As3N5 (Imm2), (100) biaxial strain, ε = +2.4% | GGA-PBEsol | volume per atom 11.9 Å^3/atom
MnCoSb2As2 (Pm), at 8 GPa | GGA-PBE | volume per atom 17.0 Å^3/atom
Hf2Si3C5 (P3m1) | r²SCAN | volume per atom 12.5 Å^3/atom
TaNbO5 (Pmc21), uniaxially strained by -1.5% along [100] | SevenNet-0 (machine-learned potential) | volume per atom 12.8 Å^3/atom
In2Al3N5 (R-3m), +2.4% biaxial strain in the (0001) plane | PET-OMAD-S (machine-learned potential) | volume per atom 10.4 Å^3/atom
ordered Ba0.5Sr0.5TiO3 (P4/mmm) | GGA-PBEsol | volume per atom 12.2 Å^3/atom
GeSi2 (C2/m), (001) biaxial strain, ε = -3% | SevenNet-0 (machine-learned potential) | volume per atom 20.6 Å^3/atom
Ge6SiC5 (Cm), at 12 gigapascals | GGA-PBEsol | volume per atom 12.2 Å^3/atom
Cs2PdCuF6 (Fm-3m) | DFT-LDA | volume per atom 14.4 Å^3/atom
LuScAl2O6 (P4/mmm), at 6 gigapascals | PET-OMat-S (machine-learned potential) | volume per atom 9.6 Å^3/atom
PbHgS2 (P-6m2) | r2SCAN+rVV10 | volume per atom 32.1 Å^3/atom
rock-salt calcium oxide (Fm-3m), at 0.5 gigapascals | PW91 | volume per atom 14.0 Å^3/atom; vs experimental value: CaO (Fm-3m) at ambient pressure: volume = 13.91 Å³/atom (diffraction)
thorium titanate (ThTi2O6) (C2/c), uniaxially strained by +0.5% along [010] | PET-MAD-S 1.6 (machine-learned potential) | volume per atom 12.2 Å^3/atom; vs experimental value: unstrained ThTi2O6 (C2/c): volume = 12.11 Å³/atom (diffraction)
ordered PdGe0.5Si0.5 (Pmn21) | GGA-PBEsol | volume per atom 15.2 Å^3/atom
Zn3Hg3S3TeSe2 (P31m) | PET-OMAD-S (machine-learned potential) | volume per atom 24.6 Å^3/atom
NbW2MoSe8 (P-6m2) | r2SCAN+rVV10 | volume per atom 21.0 Å^3/atom
Ge3Si2 (R3m) | MACE-MPA-0 (machine-learned potential) | volume per atom 22.0 Å^3/atom
InAl2Sb3 (Imm2) | r²SCAN | volume per atom 31.2 Å^3/atom
MnNi7O8 (Fm-3m) | PBE+U | volume per atom 9.6 Å^3/atom
Ga2GeSiO7 (Cm) | SevenNet-0+D3(BJ) (machine-learned potential) | volume per atom 11.0 Å^3/atom
In2Ga3YN6 (P3m1), (0001) biaxial strain, ε = +0.75% | PET-MAD-S 1.6+D3(BJ) (machine-learned potential) | volume per atom 13.9 Å^3/atom
Cu2F3 (R-3c) | GGA-PBEsol | volume per atom 11.5 Å^3/atom
yttrium tantalate (YTaO4) (P-4m2) | RPBE | volume per atom 12.0 Å^3/atom; vs experimental value: YTaO4 (P2/c): volume = 12.22 Å³/atom (diffraction)
MoAl5 (P6322) | EAM (force field) | volume per atom 17.0 Å^3/atom; vs experimental value: volume = 15.43 Å³/atom (diffraction)
La3Al2GaO9 (P-3m1) | GGA-PBE | volume per atom 11.4 Å^3/atom
LaYO3 (P3m1), -1.5% biaxial strain in the (10-10) plane | GGA-PBE | volume per atom 15.1 Å^3/atom
rhombohedral BiAlO3 | DFT-LDA | volume per atom 10.6 Å^3/atom
WMoSe4 (C2/m), -4.5% uniaxial strain along [010] | CHGNet 0.3.0+D3(BJ) (machine-learned potential) | volume per atom 19.7 Å^3/atom
niccolite (nickel arsenide), at 15 gigapascals | DFT-LDA | volume per atom 12.5 Å^3/atom; vs experimental value: NiAs (P63/mmc) at ambient pressure: volume = 14.07 Å³/atom (diffraction)
A15 Ta3Sn | GGA-PBEsol | volume per atom 18.2 Å^3/atom; vs experimental value: volume = 18.36 Å³/atom (diffraction)
RuCo2PdSi8 (Pmmm), at 8 GPa | PET-OMat-S (machine-learned potential) | volume per atom 13.5 Å^3/atom
Rb2LiInCl6 (P4/mmm) | GGA-PBEsol | volume per atom 27.0 Å^3/atom